HSE06@PBE predicts that AlO4Ta in I41/amd has a calculated smallest direct gap of 5.993 eV.
MACE-MPA-0 (machine-learned potential) gives Pb4PtRh in Cmme a wavenumber of the lowest-lying optical phonon at the Brillouin zone centre (negative if imaginary) of 25.45 cm^-1.
HSE06@PBE predicts that AlAs3GaIn in Cm has a calculated E_gap of 1.2 eV.
CHGNet 0.3.0 (machine-learned potential) predicts that yavapaiite-type BaGeP2O8 in C2/m (-3% uniaxial strain along [100], other dimensions held) has a strain energy per atom of 3.791 meV per atom and a longitudinal stress in uniaxial tension (+) or compression (−) of -3.063 GPa.
DFT-r2SCAN predicts that AlIn2N4Y in I-4 has an atomic volume of 15 Å^3/atom.
PET-OMat-S (machine-learned potential) predicts that Ge4Ir2NiPd in Pm has an E_f of -0.3 eV atom⁻¹.
MACE-MPA-0 (machine-learned potential) predicts that Al3B4N8Y in Pmm2 (remark: doubtful: it includes the strain energy of another functional's geometry) has an E_f of -0.6 eV atom⁻¹.
DFT-PBEsol gives Al3AsP4Sb2 in R3m a mass per unit volume of 3.526 g cm⁻³, an avg. NN distance rNN of 2.429 Å, an a-axis lattice constant of 3.870 Å, a c-axis length of 57.01 Å and a ⟨d⟩ from the Sb site to its 4 NNs of 2.802 Å.
MACE-MPA-0 (machine-learned potential) predicts that BiIn3O6 in R3 has a second-order elastic constant C44 of 52.11 GPa, a Poisson's ratio (Voigt–Reuss–Hill average) of 0.331, a polycrystalline longitudinal elastic wave velocity vl of 5.100 km s⁻¹, a vt (polycrystal) of 2.566 km s⁻¹ and a θD from the mean sound velocity of 354.8 K.
rSCAN predicts that ordered Sn0.125Si0.875 in Cm (on the lattice of SnGe7) has a calculated smallest direct gap of 0.457 eV.
DFT-PBEsol gives ordered Sn0.25Ge0.625Si0.125 in P3m1 an a-axis lattice constant of 4.142 Å, a c-axis length of 13.61 Å, a mass per unit volume of 5.162 g cm⁻³, an avg. NN distance rNN of 2.518 Å, a shortest Si–neighbor distance in the first coordination shell of 2.497 Å and a maximum distance from Si to its first-shell neighbors of 2.590 Å.
PBE+D3(BJ) gives MoReS2Se2 in P3m1 a mass per unit volume of 7.698 g cm⁻³, an avg. NN distance rNN of 2.438 Å, an a-axis lattice constant of 3.184 Å, a c-axis length of 12.39 Å and a ⟨d⟩ from the Re site to its 6 NNs of 2.472 Å.
BLYP predicts that HfO4Sn in P-4m2 has an electron band mass of 0.30 mₑ.
PBE+D3(BJ) predicts that C2SbTa in R3m has an atomic volume of 18 Å^3/atom.
MACE-MPA-0 (machine-learned potential) gives In3PSb2 in Imm2 (+0.75% uniaxial strain along [100]) an atomic volume of 33 Å^3/atom.
DFT-PBEsol gives Co3LiO6 in C2/m (+2% biaxial strain in the (001) plane, other dimensions held) a calculated E_gap of 0.0 eV.
DFT-r2SCAN predicts that Ta4NbC5 in P-6m2 (remark: without LO-TO splitting) has a maximum zone-center phonon frequency (no LO-TO splitting) of 661 cm^-1.
DFT-HSE06 predicts that C2HfSi in P3m1 (-1% biaxial strain in the (11-20) plane) has a calculated E_gap of 1.6 eV.
SevenNet-0 (machine-learned potential) predicts that Ba2BiO6Sc in P4/mmm has an E_f of -2.4 eV atom⁻¹.
PET-OMat-S (machine-learned potential) predicts that ZrVSiGe in Pmm2 has an atomic volume of 16 Å^3/atom.
PET-OMat-S (machine-learned potential) gives C2Ge4PbSi5 in Cm (+0.5% biaxial strain in the (001) plane) a strain energy per atom of 0.491 meV per atom and an average in-plane stress (tensile positive) of 0.839 GPa.
In experiments on unstrained O2Si (P3221), the volume is 12.56 Å³/atom (diffraction). BKS (force field) predicts that α-quartz O2Si in P3221 (+1.5% uniaxial strain along [0001]) has an atomic volume of 13 Å^3/atom.
In experiments on NiSi (Pnma), the volume is 12.09 Å³/atom (diffraction). GFN1-xTB (tight binding) gives B2 NiSi an atomic volume of 13 Å^3/atom.
In experiments on unstrained LuS (Fm-3m), the volume is 18.85 Å³/atom (diffraction). PBE+D3(BJ) gives rock-salt LuS (-2% biaxial strain in the (110) plane) an atomic volume of 18 Å^3/atom.
WC gives O6Pb2TiZr in P4mm (remark: doubtful: it includes the strain energy of another functional's geometry) an E_f of -2.4 eV atom⁻¹.
SCAN gives TaVCN in P-6 a density of states within about 0.4 eV of the Fermi energy of 0.375 states/eV per atom.
DFT-PBE gives Te4Ti3 in C2/m (+0.5% biaxial strain in the (001) plane) a maximum distance from Ti to its first-shell neighbors of 3.430 Å and an εzz (z normal to the (001) plane) of -0.265 %.
DFT-PBEsol predicts that Co4FeNi in P3m1 (+1% biaxial strain in the (0001) plane, other dimensions held) has a density of states within about 0.2 eV of the Fermi energy of 0.916 states/eV per atom, a spin polarization ratio near the Fermi energy of -57.46 %, a maximum spin magnetic moment on a single atom of 2.352 Bohr magnetons, a strain energy per atom of 3.105 meV per atom and an average in-plane stress (tensile positive) of 5.187 GPa.
DFT-r2SCAN gives Bi3CrO13Pb4 in R3m a net magnetic moment μ of 0.1 μB/atom.
DFT-PBE predicts that face-centered cubic Ru has a density of states within about 0.2 eV of the Fermi energy of 1.117 states/eV per atom and an average electron speed at the Fermi level of 6.645 10⁵ m/s.
DFT-PBE gives AgCa2In in Amm2 a density of states within about 0.2 eV of the Fermi energy of 0.842 states/eV per atom and an average electron speed at the Fermi level of 3.932 10⁵ m/s.
Measurements on O3RuSr (Pnma) find an ordered moment of 1.4 μB (for Ru, at a low temperature, by neutron diffraction, on a powder). DFT-PBE gives cubic O3RuSr in Pm-3m a density of states within about 0.2 eV of the Fermi energy of 0.520 states/eV per atom, a spin polarization ratio near the Fermi energy of 4.51 % and a maximum spin magnetic moment on a single atom of 1.032 Bohr magnetons.